Calculated properties

CuGe₂P₃ [Imm2, orthorhombic] / r²SCAN / volume 19 Å³ per atom
Sc2TiO5 [Cmc21] / r²SCAN / volume 12 Å³ per atom
mercury vanadium oxide (HgVO₃) [P1̄, triclinic] / r²SCAN+rVV10 / volume 14 Å³ per atom
CeCrOS₂ [C2/m, monoclinic] / r²SCAN / volume 17 Å³ per atom [lab value: volume 16.96 Å³/atom (diffraction)]
vanadium oxide (V₆O₁₃) [C2/m, monoclinic] / r²SCAN+U / volume 11 Å³ per atom [lab value: volume 11.49 Å³/atom (diffraction)]
calcite (CaCO₃) / r²SCAN / volume 12 Å³ per atom [lab value: volume 12.14 Å³/atom (diffraction)]
Tl₃ZrSb₃S₈ [R3̄m, rhombohedral] / r²SCAN+rVV10 / volume 26 Å³ per atom
Na2TiO3 [C2/c] / r²SCAN / volume 13 Å³ per atom
K₂Co(H₂P₂O₇)₂·2H₂O [P1̄, triclinic] / r²SCAN+U / volume 12 Å³ per atom [lab value: volume 11.66 Å³/atom (292 K, diffraction)]
rubidium vanadium oxide (Rb₃V₅O₁₄) [P31m, trigonal] / r²SCAN / volume 16 Å³ per atom [lab value: volume 15.78 Å³/atom (293 K, diffraction)]
beta-LaS₂ / r²SCAN / volume 23 Å³ per atom [lab value: volume 22.93 Å³/atom (diffraction)]
Li₂PdP₂O₇ [Imma, orthorhombic] / r²SCAN / volume 12 Å³ per atom [lab value: volume 11.42 Å³/atom (diffraction)]
Lu(OH)₂Cl [P2₁/m, monoclinic] / r²SCAN+rVV10 / volume 11 Å³ per atom [lab value: volume 11.46 Å³/atom (140 K, diffraction)]
bismuth zinc oxide (BiZnO₃) [R3, rhombohedral] / r²SCAN / volume 13 Å³ per atom
KLi3B4O8 [R-3] / r²SCAN / volume 10 Å³ per atom [lab value: volume 10.05 Å³/atom (296 K, diffraction)]
barium molybdenum selenide (BaMo₃Se₃) [P6₃/m, hexagonal] / r²SCAN / volume 23 Å³ per atom
copper aluminum telluride (CuAlTe₂) [Pm, monoclinic] / r²SCAN+rVV10 / volume 26 Å³ per atom
Ag₃SbF₁₂ [P1̄, triclinic] / r²SCAN / volume 15 Å³ per atom
copper palladium fluoride (CuPdF₄) [P2₁/c, monoclinic] / r²SCAN / volume 13 Å³ per atom
BiMnSbO₆ [P3̄1c, trigonal] / r²SCAN+U / volume 13 Å³ per atom
calcium tin sulfide (CaSn₂S₃) [P3̄m1, trigonal] / r²SCAN / volume 24 Å³ per atom
pyrochlore Dy₂Tc₂O₇ / r²SCAN / volume 12 Å³ per atom
intermetallic VPd₂ [Immm, orthorhombic] / r²SCAN / volume 14 Å³ per atom [lab value: volume 14.18 Å³/atom (diffraction)]
silver manganese chromium sulfide (AgMnCr₄S₈) [F4̄3m, cubic] / r²SCAN / volume 19 Å³ per atom